- C4H5N3O2 (P1, #1): HSE06+D3 theoretical Eg 3.39 eV
- Ag2ZnSiSe2Te2 (C2, #5), ε_[100] = -2%, uniaxial: GGA-PBEsol average volume per atom 26.0 Å3/atom
- CaNiSn (P4/nmm, #129), ε_[001] = +2%, uniaxial: GGA-PBEsol theoretical Eg 0.00 eV
- IrNiAg3Ru2 (Cm, #8): HSE06 hybrid DFT enthalpy of formation 0.44 eV atom⁻¹
- Cs2InH5 (P4/mmm, #123), ε_[110] = -1%, uniaxial: DSH theoretical Eg 3.72 eV
- LiLa2TaO6 (P21/c, #14), under 3 GPa: HSE06 hybrid DFT average volume per atom 12.6 Å3/atom
- ordered Sn0.5Ge1.5C (P3m1, #156): r2SCAN meta-GGA unit-cell parameter a 3.611 Å, c 9.034 Å, mass per unit volume 5.868 g/cm³, ⟨dNN⟩ 2.052 Å
- ScMn2Ga4 (I4/mmm, #139): HSE06 hybrid DFT (remark: doubtful) minimum optical phonon frequency ω_min at the Γ point (imaginary modes negative) 71.31 cm⁻¹
- Ni2CuSe6 (C2/m, #12): GGA-PBEsol Debye temperature ΘD from the average sound velocity 237.6 K
- 1T-Li2NiO2, ++− spin pattern: r2SCAN50 largest on-site spin moment 1.808 Bohr magnetons, relative energy E_rel (ferromagnetic start = 0) 7.328 meV per Ni atom
- Be2Cd3SSe4 (Imm2, #44): HSE06 hybrid DFT theoretical Eg 2.41 eV
- HfMnIrGe (F-43m, #216), lattice parameters set to TiMnIrGe values: GGA-PBEsol theoretical Eg 0.42 eV
- Ge2Ga2S5 (P-3m1, #164): rev-vdW-DF2 density of states N(E) averaged over approximately EF ± 0.2 eV 0.101 states/eV per atom
- ytterbium arsenate (I41/amd, #141), ε_[001] = +3%, uniaxial: HSE12 (remark: 4f levels left out) theoretical Eg 6.37 eV
- Ca3SeTe2 (P-3m1, #164), lattice parameters set to Ca3STe2 values: GGA-PBEsol effective mass of electrons 0.33 m_e
- Sr2FeCuP2 (P-6m2): PET-OMat-S (machine-learned potential) (remark: not the ground state) minimum optical phonon frequency ω_min at the Γ point (imaginary modes negative) 90.83 cm⁻¹
- CuPt4Ag3 (P3m1): GGA-PBEsol mass per unit volume 16.00 g/cm³, ⟨dNN⟩ 2.710 Å, unit-cell parameter a 2.751 Å, c 18.50 Å, mean distance between the copper site and the 12 closest atoms 2.703 Å
- Ca2MnS3 (P-3m1, #164): GGA-PBEsol (remark: not the ground state) mass per unit volume 3.161 g/cm³, ⟨dNN⟩ 2.699 Å, unit-cell parameter a 3.868 Å, c 9.375 Å, mean distance between the manganese site and the 6 closest atoms 2.615 Å
- Ta2CrOs (P4/mmm, #123): HSE06 hybrid DFT elastic modulus C13 155.0 GPa, elastic modulus C33 538.1 GPa, elastic modulus C44 104.5 GPa, polycrystalline Poisson's ratio ν (Hill average) 0.290, polycrystalline P-wave velocity 5.308 km/s, vt (polycrystal) 2.889 km/s
- Ru2IrCo3Ni2 (Pmmm, #47): DFT-LDA (remark: doubtful: it includes the strain energy of another functional's geometry) enthalpy of formation 0.12 eV atom⁻¹
- NaAs3O4I2 (Amm2, #38): HSE06 hybrid DFT theoretical Eg 0.93 eV
- Co2IrMoO8 (C2/m, #12): r2SCAN meta-GGA theoretical k-mesh bandgap (can be wider than the actual bandgap, values under 0.1 eV given as 0) 0.00 eV
- Sn8S3Se4Te (P4/mmm): PET-OMat-S (machine-learned potential) average volume per atom 27.4 Å3/atom
- ordered Li3Sr2Ta0.5Nb0.5N4 (C2, #5): HSE06 hybrid DFT theoretical Eg 3.66 eV
- Sc5In2N7 (C2/m, #12), C2/m-type order, 48% pairs of dissimilar atoms: PET-OMAD-S (machine-learned potential) average volume per atom 11.5 Å3/atom
- C2H12N12O4 (C2/c), at 2 GPa: r2SCAN+D3(BJ) average volume per atom 8.4 Å3/atom [experimental value: C2H12N12O4 (C2/c) at ambient pressure: volume = 9.21 Å³/atom (173 K, diffraction)]
- AgNa2AsS4 (Pmn21): TASK direction-averaged hole mass mh (harmonic mean) 1.260 m_e
- inverse Heusler Mn2CoSi (F-43m, #216): GGA-PBEsol average volume per atom 10.7 Å3/atom
- Sr3MoO6 (P21/c, #14): GGA-PBEsol (remark: doubtful) direction-averaged hole mass mh (harmonic mean) 3.630 m_e
- WZn12 (Im-3): r2SCAN meta-GGA mass per unit volume 8.152 g/cm³, ⟨dNN⟩ 2.676 Å, unit-cell parameter a 7.334 Å, mean distance between the tungsten site and the 12 closest atoms 2.676 Å
- LaSiNbO6 (P-31c, #163): r2SCAN meta-GGA average volume per atom 12.6 Å3/atom
- Pt5AgP (P4/mmm, #123): PET-OMat-S (machine-learned potential) elastic modulus C44 37.96 GPa, polycrystalline Poisson's ratio ν (Hill average) 0.395, polycrystalline P-wave velocity 3.891 km/s, vt (polycrystal) 1.619 km/s, Debye temperature ΘD from the average sound velocity 217.2 K